First-principles data

Calculations on Pb₂Al₂O₅ (Immm, No. 71) with DD-RSH-CAM yield a theoretical band gap of 4.25 eV.
Calculations on SnTeS₄ (P1̄, No. 2) (ordering with P1̄ symmetry, 58% of pairs unlike) with HSE06+D3 yield a theoretical band gap of 1.61 eV.
With PBEsol, we obtain for Sr₆AsP₂At₃ (C2/m, No. 12) (+1% axial strain in the [100] direction) a theoretical band gap of 1.45 eV.
With LDA, we obtain for RbCaLuF₆ (P6̄, No. 174) a theoretical band gap of 6.90 eV.
Calculations on Sn₃GeSi₈ (Cm, No. 8) (-0.75% axial strain in the [001] direction) with PBEsol yield a theoretical band gap of 0.00 eV.
With HSE06+D3(BJ), we obtain for C4H5NO4Se (P-1) (+2.4% uniaxial strain along [010], other dimensions held) a theoretical band gap of 4.77 eV.
With r2SCAN, we obtain for U₃RuRh₂Sn₃ (P6̄, No. 174) (+0.5% isotropic strain within the (0001) plane) a theoretical band gap of 0.00 eV.
With HSE03, we obtain for tristrontium tungstate (Fm3̄m, No. 225) (at a pressure of 3 GPa) a theoretical band gap of 3.97 eV.
Calculations on La₆GeSb₂ (Amm2, No. 38) with r2SCAN yield a theoretical band gap of 0.00 eV.
With LDA, we obtain for AgCu₂PbSe₄ (I4̄2m, No. 121) a theoretical band gap of 0.00 eV.
Calculations on In₅AuAlN₇ (R3m, No. 160) with vdW-DF2 yield a theoretical band gap of 0.00 eV.
Calculations on SrPb₅Se₆ (C2/m, No. 12) (in the unit cell of SrCa₅Se₆) with r2SCAN yield a theoretical band gap of 0.98 eV.
Calculations on lead zinc tungstate (Fm3̄m, No. 225) with PBEsol yield a theoretical band gap of 2.57 eV.
Calculations on Ti₂HfC (P6₃/mmc, No. 194) with HSE06 yield a theoretical band gap of 0.00 eV.
With BLYP, we obtain for Ta₂IrNi₈ (C2/m, No. 12) (+1.5% isotropic strain within the (001) plane) a theoretical band gap of 0.00 eV.
Calculations on Cr₂Ir₂CoNi (Pm, No. 6) with WC yield a theoretical band gap of 0.00 eV.
With r2SCAN, we obtain for Ga₃N₂P (Cmc2₁, No. 36) a theoretical band gap of 2.24 eV.
With WC, we obtain for TaPdNi₂ (P4/mmm, No. 123) (in the unit cell of TaFeNi₂) a theoretical band gap of 0.00 eV.
With HSE06, we obtain for AgCdAlTe₃ (Cm, No. 8) (+1.6% isotropic strain within the (001) plane) a theoretical band gap of 1.26 eV.
With DD-r2SCANH, we obtain for MgSiCl₆ (R3̄, No. 148) a theoretical band gap of 5.80 eV.
Calculations on CoSn (Pm3̄m, No. 221) (in the unit cell of CoAl) with PBEsol yield a theoretical band gap of 0.00 eV. In the lab, unstrained CoSn (P6/mmm) shows a band gap of 0 eV (metallic, no gap).
With HSE06, we obtain for Cu₂SnS₂Te (Imm2, No. 44) a theoretical band gap of 0.82 eV.
With PBEsol+DMFT, we obtain for Zr₈CoPd₃ (P4/mmm, No. 123) (in the unit cell of Ti₈CoPd₃) a theoretical band gap of 0.00 eV.
With WC, we obtain for NaMgSb (P4/nmm) (-1% uniaxial strain along [110]) a theoretical band gap of 1.04 eV.